r2SCAN+SOC predicts that a Se substitutional on N (SeN) in Mo1 N1 Ta1 (P4/nmm, #129) (x_Se = 12.5%) has a density of states within about 0.4 eV of the Fermi level of 0.268 states/eV per atom.
GGA-PBEsol predicts that gillardite (H₆Cu₃NiO₆Cl₂) has a lattice constant a of 6.944 Å and a lattice constant c of 13.23 Å.
r²SCAN gives an As substitutional on N (As(N)) (site 2 of 3) in Ba2 N3 V1 (Cmce, #64) (1 out of 12) a substitution energy of 0.93 eV.
r2SCAN+SOC gives the (110) facet of Li4 O5 U1 (I4/m, #87) (18.9 Å slab) an electron affinity of 3.35 eV.
r2SCAN+rVV10+SOC gives Ag2 Au1 In1 (I4̄m2, #119) (remark: doubtful: it includes the strain energy of another functional's geometry) an energy of formation of -0.12 eV per atom.
PET-MAD-S 1.6 (machine-learned potential) predicts that the (100) facet of C1 N2 Na2 (C2/m, #12) (14.2 Å slab) has a surface energy of 0.67 J/m².
PBEsol+SOC gives the (100) facet of Pd2 V1 (Immm, #71) (4.0 Å slab) a surface energy of 2.32 J/m².
r²SCAN predicts that BaMoO4 (P21/m) has a volume of 17.3 Å³ per atom. In experiments on BaMoO4 (I41/a), the volume is 16.67 Å³/atom (298 K, diffraction).
GGA-PBEsol predicts that the (111) facet of Ca6 O1 Sn2 (Fm3̄m, #225) (5.6 Å slab) has a work function of 3.26 eV.
MS1 gives a Cd substitutional on In (CdIn) in pyrochlore-type In₂Si₂O₇ (1 out of 8) a net spin moment of the cell of 1 μB and a largest spin moment on one atom of 0.106 μB.
HSE gives the (001) facet of Hf2 N1 (Pnnm, #58) (8.0 Å slab) (remark: doubtful: it includes the strain energy of another functional's geometry) a surface energy of 2.53 J/m².
HSE predicts that O12 Re1 U3 (Im3̄m, #229) has a largest spin moment on one atom of 0.250 μB.